Within PET-OMAD-S (machine-learned potential), Ba2AgAuBi2 in P-3m1 (2 + 2 superlattice) is found to have a B_0 of 38 GPa. A sheet of HfSTe (two layers, turned 180°, Te over Te) was studied in PBE, where its DOS within ~0.2 eV of E_F equals 0.171 states/eV per atom. Within PBE, yttrium tantalate in P2_1 is found to have a heat of formation of -3.18 eV/atom. When YTaO4 (M' monoclinic, P2/c) is measured, the formation enthalpy is -2067 kJ/mol (powder, 298 K, oxide melt solution calorimetry with literature oxide enthalpies). A sheet of tungsten disulfide (two layers, parallel, S over W) was studied in LDA (remark: doubtful), where its valence band maximum below the vacuum level equals 5.20 eV. Within PBE+D3(BJ), a sheet of PtSSe (two layers, parallel, Se over Pt) is found to have a bilayer binding energy of 0.433 J/m^2. MnNi3Al2Zn2 in P4/mmm (4 + 4 superlattice) was studied in MACE-MPA-0 (machine-learned potential), where its Hill shear modulus equals 43.87 GPa, its VRH-averaged elastic modulus E equals 118.1 GPa, its elastic constant C11 equals 177.0 GPa, its elastic constant C12 equals 104.4 GPa, its elastic constant C13 equals 125.9 GPa and its elastic constant C33 equals 123.4 GPa. Pt2GeSi in Pmn2_1 was studied in PBE, where its DOS within ~0.4 eV of E_F equals 0.252 states/eV per atom. Within PBE+D3(BJ), a sheet of ScSbSeTe2 (two layers, parallel, Te over Se) is found to have a unit cell dimension a of 4.058 angstrom, a mean NN distance of 2.874 angstrom, a vertical distance between the top and bottom atoms of 16.74 angstrom and a distance between the centres of the two layers of 9.850 angstrom. A sheet of MoSSe (two layers, parallel, S over Mo) was studied in HSE06, where its calculated min. direct gap equals 1.697 eV. Within r2SCAN+D3(BJ), RbKCl2 in P4/mmm (1 + 1 superlattice) is found to have a B_0 of 24 GPa. In the lab, K0.5Rb0.5Cl (alloy, rock salt, Fm-3m) shows a bulk modulus of 16.9 GPa (300 K, adiabatic, from single-crystal constants, resonance). TaNbN2 in P-6m2 was studied in MACE-MPA-0 (machine-learned potential), where its volume per atom equals 10.9 Å^3/atom. OsAsP in P2/m (1 + 1 superlattice) was studied in PBEsol, where its electron effective mass m* equals 0.79 m_e. Within PBEsol, Li2Al3Ag3 in Pmmn (2 + 2 superlattice) is found to have a calculated VBM–CBM gap of 0.00 eV. Within HSEsol, a sheet of ZrS2 (two layers, parallel, S over a deeper S) is found to have a calculated min. direct gap of 2.492 eV. NiVPt in P4/nmm (1 + 1 superlattice) was studied in PBE, where its net magnetic moment μ equals 0.26 μB/atom. Within revPBE, CoNiSi4 in P4/mmm (remark: doubtful: it includes the strain energy of another functional's geometry) is found to have a heat of formation of -0.40 eV/atom.